## Ga4Te2SeS (P3m1, #156)
PBE+D3(BJ) results
bulk modulus: 30 GPa

## W3Mo2 (Fmmm), -2% biaxial strain in the (001) plane
EAM (force field) results
energy relative to the unstrained cell: 21.97 meV/atom
mean in-plane stress, positive in tension: -11.55 GPa

## Cu2CN2 (I4/mmm, #139), under biaxial strain of -0.75% in the (100) plane
PBEsol results
remark: without LO-TO splitting
highest zone-center phonon frequency: 1980 cm⁻¹

## La4N2S3 (Pnnm, #58)
MACE-MPA-0+D3(BJ) (machine-learned potential) results
remark: doubtful: it relaxed to a cell whose proportions differ from the given one's by over 8%
formation energy: -2.09 eV per atom

## CuCrTe2 (P-4m2, #115), uniaxial strain ∥ [100]: +2%
r2SCAN+rVV10 results
net magnetic moment: 0.75 μB per atom

## Lu3Ni2Si3 (Cmcm, #63)
PBE results
largest spin moment on one atom: 0.000 μB

## Ti4NiP (P4/mcc), -1.5% biaxial strain in the (100) plane
PBEsol results
density of states within about 0.4 eV of the Fermi level: 1.007 states/eV per atom
energy relative to the unstrained cell: 4.507 meV/atom

## Sn4Hf3GeN8 (Pm, #6), under biaxial strain of +0.5% in the (100) plane
LDA results
hole mass (harmonic mean over directions): 0.638 m_e
energy relative to the unstrained cell: 0.226 meV/atom
mean in-plane stress, positive in tension: 0.605 GPa

## orthorhombic LaTiO3 (Pnma), +1.5% biaxial strain in the (001) plane, other dimensions held
PET-OMat-S (machine-learned potential) results
energy relative to the unstrained cell: 6.085 meV/atom
mean in-plane stress, positive in tension: 5.012 GPa

## MoAsF (R3m, #160), uniaxial strain ∥ [1-100]: +2.25%
HSE06 results
calculated band gap: 1.80 eV

## Hf2AlTiC4 (Pmmm, #47), uniaxial strain ∥ [100]: -0.5%
PBE results
density of states within about 0.2 eV of the Fermi level: 0.324 states/eV per atom

## Zr2MnCoSe2 (R3m, #160)
MACE-MPA-0 (machine-learned potential) results
shear modulus (Hill average): 31.84 GPa
Young's modulus (Hill average): 89.66 GPa
elastic constant C11: 202.3 GPa
elastic constant C12: 140.9 GPa
elastic constant C13: 140.3 GPa
elastic constant C33: 210.5 GPa

## AlVAs2I2 (Cm, #8), uniaxial strain ∥ [010]: -3%
PBE+D3(BJ) results
lattice constant a: 14.96 Å
lattice constant b: 3.581 Å
lattice constant c: 6.044 Å
density: 5.266 g/cm³
mean distance to the nearest neighbour: 2.561 Å
shortest distance from As to its first shell of neighbours: 2.437 Å

## ordered Sn0.5Ge0.5O (Cmc21, #36)
LDA results
calculated smallest direct gap: 2.017 eV

## Fe3Pd (Cmmm), at 3 GPa
MACE-MPA-0 (machine-learned potential) results
enthalpy relative to the Pm-3m structure: 1.48 meV/atom

## baddeleyite-type TiO2
SevenNet-0 (machine-learned potential) results
volume: 9.9 Å³ per atom
experimental value: volume = 8.68 Å³/atom (diffraction)

## tetragonal TlInTe2 (I4/mcm, #140)
r2SCAN results
formation energy: -0.49 eV per atom

## CoPt3AgCd3 (P4mm, #99)
WC results
net magnetic moment: 0.21 μB per atom

## ordered Cd0.375Zn0.625 (Pmm2, #25)
revPBE+D3 results
density of states within about 0.2 eV of the Fermi level: 0.264 states/eV per atom

## InAlPAs (P3m1, #156)
LDA results
volume: 23.8 Å³ per atom

## Zr2N (P42/mnm, #136)
PET-OMAD-S (machine-learned potential) results
volume: 15.7 Å³ per atom

## β-PdZn (P4/mmm, #123), uniaxial strain ∥ [001]: +1.6%
PBE results
remark: without LO-TO splitting
highest zone-center phonon frequency: 180 cm⁻¹

## ordered HgS0.5Te0.5 (Pmmn, #59)
PBE results
density of states within about 0.2 eV of the Fermi level: 0.435 states/eV per atom

## PdNi3Ge2Si2 (Pm, #6), (100) in-plane biaxial strain of +2.4%, no out-of-plane cell relaxation
PBE+rVV10L results
density of states within about 0.2 eV of the Fermi level: 0.326 states/eV per atom
mean in-plane stress, positive in tension: 6.876 GPa

## ZnNiSi2O6 (C2/c, #15)
PBEsol results
largest spin moment on one atom: 1.649 μB

## BaSrBi (I4/mmm, #139), under biaxial strain of -1% in the (001) plane
PBEsol results
lattice constant a: 5.015 Å
lattice constant c: 18.64 Å
density: 6.147 g/cm³
mean distance to the nearest neighbour: 3.422 Å
shortest distance from Bi to its first shell of neighbours: 3.359 Å
longest distance from Bi to its first shell of neighbours: 3.632 Å

## CaPbZrTiO6 (Pmm2, #25)
PBEsol results
lowest optical phonon at the zone centre (negative if imaginary): 42.53 cm⁻¹

## Sr2ZnH6 (I4/mmm, #139)
PET-MAD-S 1.6 (machine-learned potential) results
shear modulus (Hill average): 26.67 GPa
Young's modulus (Hill average): 65.64 GPa
elastic constant C11: 85.41 GPa
elastic constant C12: 5.85 GPa
elastic constant C13: 31.86 GPa
elastic constant C33: 55.69 GPa

## diamond-cubic Ge (Fd-3m, #227)
r2SCAN+rVV10 results
volume: 22.8 Å³ per atom
experimental value: volume = 22.64 Å³/atom (298 K, diffraction)

## ordered HgS0.5Se0.5 (P-4m2, #115), uniaxial strain ∥ [001]: +0.5%
PET-MAD-S 1.6 (machine-learned potential) results
remark: without LO-TO splitting
highest zone-center phonon frequency: 218 cm⁻¹

## TiNbO4 (Pmn21, #31), under biaxial strain of +1.2% in the (100) plane
SevenNet-l3i5 (machine-learned potential) results
energy relative to the unstrained cell: 3.162 meV/atom
mean in-plane stress, positive in tension: 3.652 GPa

## Ni2Cu3 (C2/m, #12), under biaxial strain of +1.5% in the (100) plane
LDA (VWN) results
remark: doubtful
density of states within about 0.2 eV of the Fermi level: 0.734 states/eV per atom